First-principles data

Crystal; Symmetry; System; Theory; Result; lab value
Ag3SnTe3; R-3; (0001) surface; r2SCAN+rVV10; work function 4.69 eV; -
chalcopyrite ZnGeSb₂; -; -; Meep, on r2SCAN with the gap of HSE06; "wire-grid extinction ratio at 365 nm 40.1 dB; wire-grid transmittance at 365 nm 61 %"; -
Lu₂UO₆; P2/c, no. 13; temperature: 300; r2SCAN meta-GGA; "lattice thermal conductivity in its best direction at 300 K by the Boltzmann equation in r2SCAN 4.88 W/(m K); mean lattice thermal conductivity with one isotope of each element at 300 K by the Boltzmann equation in r2SCAN 4.10 W/(m K); share of the heat-carrying phonons' scattering that is by four-phonon collisions at 300 K by the Boltzmann equation in r2SCAN 6.5 %; free path beyond which half of the heat is carried at 300 K by the Boltzmann equation in r2SCAN 13.8 nm; lattice thermal conductivity along a at 300 K by the Boltzmann equation in r2SCAN 3.81 W/(m K); lattice thermal conductivity along b at 300 K by the Boltzmann equation in r2SCAN 4.88 W/(m K)"; -
Pr₂BiN; P4/nmm, no. 129; -; r2SCAN meta-GGA; volume 27.0 Å³ per atom; -
BaThCd₄; P6/mmm, no. 191; -; r2SCAN meta-GGA; resistivity at 300 K 58.2 μΩ cm; -
K₂As₂P; Fmmm, no. 69; -; r2SCAN meta-GGA; electronic permittivity by r2SCAN 5.41; -
Li₃CaGa₂; Cmcm, no. 63; -; DFT (PBEsol); formation energy -0.30 eV per atom; -
Zn₃In₂S₆; P3m1, no. 156; -; r2SCAN+rVV10; volume 21.3 Å³ per atom; volume 22.29 Å³/atom (diffraction)
BaCu₉Ge₄; I4/mcm, no. 140; -; r2SCAN meta-GGA; net magnetic moment 0.00 μB per atom; -
BaCu₂SnSe₄; Ama2, no. 40; -; HSE06 hybrid DFT; assured density-of-states mass of the holes in HSE06 0.96 mₑ; -
BaLaSmCuO₅; Cmmm, no. 65; -; r2SCAN+rVV10; volume 14.5 Å³ per atom; -
SrOsSi; P4/nmm, no. 129; -; optB86b-vdW; net magnetic moment 0.00 μB per atom; -